BaTa7O9 [P4/mmm] | HSEsol | atomic volume 12.5 Å³/atom
Li$_3$SbS$_4$ [#139] | SevenNet-l3i5 (machine-learned potential) | atomic volume 18.0 Å³/atom
Sc$_3$AlO [#221] | LDA | atomic volume 15.9 Å³/atom
Pb$_2$In$_2$S$_3$Po$_2$ [#164] | r2SCAN+rVV10 | atomic volume 28.3 Å³/atom
Zn$_3$Hg$_2$SeTe$_4$ [#160] | HSE06 | atomic volume 30.3 Å³/atom
AgAuSn [#216] | PBEsol | atomic volume 21.8 Å³/atom
CdGeTeO$_6$ [#149] | MACE-MPA-0 (machine-learned potential) | atomic volume 12.5 Å³/atom
InGa$_5$BP$_7$ [#160] | PET-OMAD-S (machine-learned potential) | atomic volume 19.5 Å³/atom
KClF$_6$ [#166] | r²SCAN | atomic volume 14.8 Å³/atom
Mg$_3$La$_3$Pt$_2$Zn [#189] | PET-OMat-S (machine-learned potential) | atomic volume 24.3 Å³/atom
La2Au6Tl [P-3m1] | HSE06 | atomic volume 23.1 Å³/atom
BaTl2Se2O8 [R-3m] | HSE06 | atomic volume 17.8 Å³/atom
La$_2$PdCuO$_6$ [#148] | MACE-MPA-0 (machine-learned potential) | atomic volume 12.5 Å³/atom
CaCuTiH$_6$ [#216] | PET-OMat-S (machine-learned potential) | atomic volume 11.0 Å³/atom
BaYb$_2$NiO$_5$ [#71], +0.75% uniaxial strain parallel to [001] | HSE06 | atomic volume 13.1 Å³/atom [experiment: unstrained BaYb2NiO5 (Immm): volume 13.11 Å³/atom (diffraction)]
SnS [#187] | PBEsol | atomic volume 23.1 Å³/atom [experiment: SnS (Pnma): volume 24.31 Å³/atom (diffraction)]